compound & symmetry & system & theory & remark & result & measured \\
\hline
Ra & - & (110) film, about 11 Å thick, with Mo for the outermost Ra & GGA-PBEsol & - & electronic density of states near the Fermi level (within about 0.2 eV) 0.936 states/eV per atom; spin polarisation near the Fermi level -61.56 %; maximum spin magnetic moment on a single atom 4.099 μB & - \\
orthorhombic palladium monosilicide (100) surface & - & 11.1-Å-thick slab & PW91 & doubtful: it includes the strain energy of another functional's geometry & specific surface energy 1.47 J m-2 & - \\
B₂FeNi & C2/m & neutral N at an interstitial site (Nᵢ), calculated in a cell of 24 atoms & GGA-PBEsol & - & electronic density of states near the Fermi level (within about 0.4 eV) 0.503 states/eV per atom; spin polarisation near the Fermi level -7.61 %; total magnetic moment per cell 1.859 μB; maximum spin magnetic moment on a single atom 0.796 μB & - \\
BaNiSe₂ & R3̄m & neutral Se vacancy defect (VSe), calculated in a cell of 32 atoms & GGA-PBEsol & doubtful: the moment doesn't fit the electron count, so bands are partly filled on this k-mesh & total magnetic moment per cell 5.747 μB; maximum spin magnetic moment on a single atom 1.129 μB & - \\
Ba₂GeSi₃ & Imm2 & - & GGA-PBEsol & - & volume per atom 25.4 A^3/atom & - \\
CoI₂Pd₅ & I4/mmm & - & r²SCAN & - & electronic density of states near the Fermi level (within about 0.2 eV) 0.955 states/eV per atom; spin polarisation near the Fermi level -51.48 %; maximum spin magnetic moment on a single atom 2.549 μB & - \\
anatase-type SnO2 & I41/amd & (110) surface, 4.3 Å film & GGA-PBEsol & - & VBM depth below vacuum 6.42 eV & SnO2 (P42/mnm): ionisation energy 8.6 eV \\
Pd₃Ti₂ & Cmcm & - & MACE-MPA-0 (machine-learned potential) & - & formation energy from the elements -0.60 eV/atom & - \\
PdAuSn6Bi2 & P2 & (001) surface, 5.9 Å film & DFT-LDA & doubtful: it includes the strain energy of another functional's geometry & specific surface energy 0.53 J m-2 & - \\
ZrOSe & P213 & (001) surface, 8.7 Å film & GGA-PBEsol & - & VBM depth below vacuum 4.61 eV & - \\
GeN₈Si₄Sn & R3m & neutral N vacancy defect (VN) (next to 1 Ge and 3 Si), calculated in a cell of 28 atoms & HSEsol & - & calculated largest eigenvalue gap in the neighborhood of the Fermi level 0.971 eV; calculated energy separation between the highest filled and lowest empty states 0.000 eV & - \\
B11 CuTi (001) surface & - & 5.9-Å-thick slab & GGA-PBEsol & - & electron work function 4.18 eV & - \\
CaCd₂P₂ (112̄0) surface & P3̄m1 & 4.3-Å-thick slab & PBE+D3(BJ) & - & calculated E_g (direct) 1.108 eV & bulk CaCd2P2 (P-3m1): band gap 1.58 eV (powder, photoluminescence) \\
anatase titanium dioxide (110) surface & - & 12.0-Å-thick slab & RPBE & - & VBM depth below vacuum 6.65 eV & TiO2 (anatase, I41/amd): ionisation energy 7.3 eV (valence band maximum relative to vacuum) \\
Bi₂GeSeTe₃ & R3m & isolated sheet, 1L nanosheet & vdW-DF-C09 & doubtful & VBM depth below vacuum 4.59 eV & - \\
Ge₂Si₂TiV (110) surface & F222 & 6.2-Å-thick slab & DFT-LDA & doubtful: it includes the strain energy of another functional's geometry & specific surface energy 1.94 J m-2 & - \\